Computed values

Q: What does LDA give for GaAl2P3 [P3m1] (-2.4% biaxial strain in the (0001) plane, other dimensions held) (remark: without LO-TO splitting)?
A: The top optical phonon is 470 cm⁻¹.

Task: estimate the MS2 result for Na2Cd3Te4 [P-43m] (remark: doubtful: it includes the strain energy of another functional's geometry).
Answer: energy of formation -0.54 eV per atom

Task: estimate the GGA-PBE result for Ba3CaP2O [P4/mmm].
Answer: volume 34.4 Å³ per atom

Experiment gives unstrained PbF2 (cubic, Fm-3m) a static permittivity of 29.3.
Task: estimate the GGA-PBE result for lead fluoride [Fm-3m, No. 225] (strained +1.5% in shear between [110] and [001]).
Answer: static permittivity 35.4

Q: What does PBE0 give for GeSi5C6 [P3m1, No. 156]?
A: The calculated smallest direct gap is 4.856 eV.

Q: What does revPBE give for KCaPbNbO6 [F-43m, No. 216] (remark: doubtful)?
A: The hole mass (harmonic mean over directions) is 1.532 m_e.

Q: What does SevenNet-0+D3(BJ) (machine-learned potential) give for antiperovskite Ti3InN ([110] axis strained by +2.25%, remaining dimensions unchanged)?
A: The lowest optical phonon at the zone centre (negative if imaginary) is 142.0 cm⁻¹.

Task: estimate the revPBE result for HfSnO4 [P4/mmm, No. 123] (remark: doubtful: it includes the strain energy of another functional's geometry).
Answer: energy of formation -2.15 eV per atom

Q: What does optB88-vdW give for CsCl-type RuTi?
A: The density of states within about 0.2 eV of the Fermi level is 0.273 states/eV per atom, the mean Fermi velocity is 7.025 10⁵ m/s, the shear modulus (Hill average) is 105.2 GPa, the Young's modulus (Hill average) is 271.9 GPa, the elastic constant C11 is 415.9 GPa and the elastic constant C12 is 120.6 GPa.

Q: What does rVV10 give for ZrPt3S4Se4 [P2/m, No. 10] (remark: without LO-TO splitting)?
A: The top optical phonon is 323 cm⁻¹.

Task: estimate the r²SCAN result for RhCuAl2 [P4/mmm, No. 123].
Answer: volume 13.2 Å³ per atom

Measurements on unstrained SnS2 (P-3m1) find a highest zone-centre phonon of 339 cm⁻¹ (single crystal, room-temperature far-infrared reflectivity).
Task: estimate the LDA result for 2H-SnS2 [P-3m1] (+0.5% biaxial strain in the (0001) plane) (remark: without LO-TO splitting).
Answer: top optical phonon 333 cm⁻¹

Task: estimate the GGA-PBE result for Ti2CrN3 [P-3m1, No. 164].
Answer: net moment 0.37 μB per atom

Task: estimate the PET-MAD-S 1.6 (machine-learned potential) result for thiospinel CoNi2S4 [Fd-3m, No. 227] (biaxially strained by +2% in the (100) plane, cell otherwise fixed).
Answer: energy relative to the unstrained cell 10.27 meV/atom and mean in-plane stress, positive in tension 5.388 GPa

Q: What does rev-vdW-DF2 give for ScB3N4 [Pmm2, No. 25] (1.5 GPa)?
A: The volume is 9.1 Å³ per atom.

Q: What does PET-OMat-S (machine-learned potential) give for V2TaNbO8 [C2/m, No. 12]?
A: The lowest optical phonon at the zone centre (negative if imaginary) is -94.20 cm⁻¹.